We ran SevenNet-l3i5 (machine-learned potential) on NiPt2PdSi4 in Pm, monoclinic and found that its shear modulus (VRH average) is 38.18 GPa, its polycrystalline Young's modulus (Hill) is 106.0 GPa, its Poisson's ratio from the Hill-averaged bulk and shear moduli is 0.389, its longitudinal wave velocity of the polycrystalline aggregate is 4.685 km s⁻¹, its polycrystalline transverse sound velocity is 1.999 km s⁻¹ and its Debye temperature derived from elastic moduli is 275.9 K. We ran PET-OMAD-S (machine-learned potential) on HfMoSn2S8 in C2/m and found that its shear modulus (VRH average) is 21.49 GPa, its polycrystalline Young's modulus (Hill) is 52.96 GPa, its Poisson's ratio from the Hill-averaged bulk and shear moduli is 0.233, its longitudinal wave velocity of the polycrystalline aggregate is 3.596 km s⁻¹, its polycrystalline transverse sound velocity is 2.123 km s⁻¹ and its Debye temperature derived from elastic moduli is 248.8 K. When SnGe3P4 in R-3m, rhombohedral is calculated with PET-OMAD-S+D3(BJ) (machine-learned potential), the shear modulus (VRH average) is 30.30 GPa, the polycrystalline Young's modulus (Hill) is 75.46 GPa, the ω_max(Γ) of the simulation cell is 375.7 cm-1, the E − E(C2/m ordering) is 5.635 meV atom⁻¹ and the Poisson's ratio from the Hill-averaged bulk and shear moduli is 0.245. We ran SevenNet-0+D3(BJ) (machine-learned potential) on Ga4AlAs3Sb2 in Imm2 and found that its shear modulus (VRH average) is 20.89 GPa, its polycrystalline Young's modulus (Hill) is 55.79 GPa, its Poisson's ratio from the Hill-averaged bulk and shear moduli is 0.335, its Vickers hardness (empirical model) is 3.155 GPa, its longitudinal wave velocity of the polycrystalline aggregate is 4.046 km s⁻¹ and its polycrystalline transverse sound velocity is 2.014 km s⁻¹. When CuBSSe in Cc is calculated with PET-OMAD-S (machine-learned potential), the shear modulus (VRH average) is 56.05 GPa, the polycrystalline Young's modulus (Hill) is 143.5 GPa, the Poisson's ratio from the Hill-averaged bulk and shear moduli is 0.280, the longitudinal wave velocity of the polycrystalline aggregate is 5.991 km s⁻¹, the polycrystalline transverse sound velocity is 3.313 km s⁻¹ and the Debye temperature derived from elastic moduli is 444.9 K. We ran SevenNet-0 (machine-learned potential) on Hf4GaSe8 in F-43m, cubic and found that its shear modulus (VRH average) is 10.59 GPa, its polycrystalline Young's modulus (Hill) is 28.83 GPa, its single-crystal elastic constant C11 is 41.69 GPa, its single-crystal elastic constant C12 is 30.94 GPa, its single-crystal elastic constant C44 is 16.64 GPa and its Poisson's ratio from the Hill-averaged bulk and shear moduli is 0.361. When LaAu2Si2 in P4/nmm, tetragonal is calculated with PET-OMat-S (machine-learned potential), the shear modulus (VRH average) is 39.82 GPa, the polycrystalline Young's modulus (Hill) is 105.9 GPa, the single-crystal elastic constant C11 is 145.2 GPa, the single-crystal elastic constant C12 is 71.78 GPa, the single-crystal elastic constant C13 is 89.27 GPa and the single-crystal elastic constant C33 is 147.9 GPa. We ran MACE-MPA-0 (machine-learned potential) on Pt2SiSn in Fdd2, orthorhombic (remark: doubtful: it relaxed to a cell whose proportions differ from the given one's by over 8%) and found that its shear modulus (VRH average) is 25.41 GPa, its polycrystalline Young's modulus (Hill) is 71.70 GPa, its Poisson's ratio from the Hill-averaged bulk and shear moduli is 0.411, its longitudinal wave velocity of the polycrystalline aggregate is 3.671 km s⁻¹, its polycrystalline transverse sound velocity is 1.428 km s⁻¹ and its Debye temperature derived from elastic moduli is 184.3 K. Measurements on MgSiO3 (Pnma) find a shear modulus of 177 GPa (Brillouin scattering), a Poisson's ratio of 0.2 (perovskite), a longitudinal speed of sound of 10.94 km/s (perovskite, 298 K) and a transverse speed of sound of 6.56 km/s (isotropic average of Brillouin elastic constants). Measurements on MgSiO3 (phase not stated) find a Young's modulus of 90 GPa (ceramic). When bridgmanite (MgSiO3) in Pnma is calculated with SG4, the shear modulus (VRH average) is 168.1 GPa, the polycrystalline Young's modulus (Hill) is 410.1 GPa, the Poisson's ratio from the Hill-averaged bulk and shear moduli is 0.220, the longitudinal wave velocity of the polycrystalline aggregate is 10.70 km s⁻¹ and the polycrystalline transverse sound velocity is 6.412 km s⁻¹. We ran PET-OMat-S (machine-learned potential) on K2Ta2Se3S in P3m1, trigonal and found that its shear modulus (VRH average) is 38.65 GPa, its polycrystalline Young's modulus (Hill) is 96.47 GPa, its single-crystal elastic constant C11 is 116.5 GPa, its single-crystal elastic constant C12 is 49.64 GPa, its single-crystal elastic constant C13 is 28.52 GPa and its single-crystal elastic constant C33 is 128.4 GPa. We ran SevenNet-l3i5 (machine-learned potential) on ScPt6Bi in P4/mmm, tetragonal and found that its shear modulus (VRH average) is 44.58 GPa, its polycrystalline Young's modulus (Hill) is 123.7 GPa, its single-crystal elastic constant C11 is 235.8 GPa, its single-crystal elastic constant C12 is 143.5 GPa, its single-crystal elastic constant C13 is 163.0 GPa and its single-crystal elastic constant C33 is 231.2 GPa. When Hg2Zn5S7 in I-4m2, tetragonal is calculated with GGA-PBEsol, the shear modulus (VRH average) is 27.18 GPa, the polycrystalline Young's modulus (Hill) is 72.55 GPa, the single-crystal elastic constant C11 is 116.2 GPa, the single-crystal elastic constant C12 is 38.10 GPa and the single-crystal elastic constant C13 is 62.67 GPa.